First-principles data

orthorhombic Mn$_2$FeAl (Pmma)
functional: r2SCAN
enthalpy of formation: -0.14 eV per atom

cubic Dy$_4$InGa$_3$O$_{12}$ (Ia$\bar{3}$)
functional: HSE06
remark: 4f levels left out
calculated band gap: 4.72 eV

tetragonal ThB$_2$C$_2$ (P4/mbm)
functional: r2SCAN
magnetization M: 0.00 μ_B/atom

Cs2Li2SeS (P21/m)
functional: HSE06
calculated band gap: 3.40 eV

orthorhombic ZrNi$_2$Zn$_3$ (Imm2), (211) surface, non-spin-polarized
functional: r2SCAN
specific surface energy: 1.70 J/m2

monoclinic Li$_2$Ni$_2$(SO$_4$)$_3$ (C2/c)
functional: r2SCAN+U
cell volume per atom: 11.3 Å^3/atom

cubic Hg$_2$Pd$_2$O$_7$ (Fd$\bar{3}$m)
functional: r2SCAN
bulk modulus K: 171 GPa

triclinic Ba$_{32}$Ga$_{12}$O (P1)
functional: r2SCAN
largest local moment: 0.34 μ_B
saturation magnetic polarisation J$_s$: 0.01 T
Fermi-level spin polarization magnitude: 73 %

Li5Mn6O16 (R32)
functional: r2SCAN
enthalpy of formation: -1.94 eV per atom

V3Ni10Cu5Pb2 (Amm2)
functional: r2SCAN
theoretical density: 9.36 g/cc
energy relative to competing phases: 22 meV/atom
atomization energy per atom: 4.39 eV per atom
Fermi-level density of states: 0.46 per eV per atom

orthorhombic Fe$_4$Ni$_{18}$AlB$_6$ (Imm2)
functional: r2SCAN
remark: the magnetic order is undecided
largest local moment: 3.25 μ_B
saturation magnetic polarisation J$_s$: 0.60 T
Fermi-level spin polarization magnitude: 33 %
magnetic energy difference ΔE = E$_{other}$ − E$_{FM}$ (lowest-energy other order): 3 meV per magnetic atom

rhombohedral MgVO$_2$ (R$\bar{3}$m), (10$\bar{1}$4) surface
functional: r2SCAN+U+rVV10
specific surface energy: 1.47 J/m2

orthorhombic In$_2$AlSb$_3$ (Cmc2$_1$)
functional: r2SCAN+rVV10
modulus of rigidity: 25 GPa
E: 64 GPa

BaLa3Y2Sb2Te4 (P4/mmm)
functional: r2SCAN+rVV10
theoretical density: 6.08 g/cc
energy relative to competing phases: 99 meV/atom
atomization energy per atom: 4.92 eV per atom
Fermi-level density of states: 0.43 per eV per atom

tetragonal Sc$_2$GeN$_2$ (P4/nmm)
functional: r2SCAN
modulus of rigidity: 43 GPa
E: 109 GPa

V3TcO6 (R3)
functional: r2SCAN+U
cell volume per atom: 10.3 Å^3/atom

tetragonal Cs$_2$CaSiO$_4$ (I$\bar{4}$)
functional: HSE06
calculated direct band gap: 5.32 eV

MgGa2Al2O7 (P21/m), (30-1) surface
functional: r2SCAN
specific surface energy: 1.45 J/m2

orthorhombic KTcO$_3$ (Cmmm)
functional: r2SCAN
enthalpy of formation: -1.77 eV per atom

Ag3VO4 (I-42m)
functional: r2SCAN+rVV10
cell volume per atom: 14.9 Å^3/atom
observed: Ag3VO4 (C2/c): volume = 14.55 Å³/atom (153 K, diffraction)

Si35C37 (P-4m2)
functional: r2SCAN
theoretical density: 3.23 g/cc
energy relative to competing phases: 46 meV/atom
atomization energy per atom: 6.43 eV per atom

MgZnBe2Te4 (P2/m)
functional: HSE06 with spin-orbit coupling where it matters, averaged at 300 K, over all directions
average hole effective mass (HSE06): 0.65 m₀

triclinic Mn$_{11}$GaGe$_{11}$O$_{33}$(BO$_3$) (P1)
functional: r2SCANh
enthalpy of formation: -1.97 eV per atom

LiCuBeSnS4 (I-4), (110) surface
functional: r2SCAN
specific surface energy: 0.84 J/m2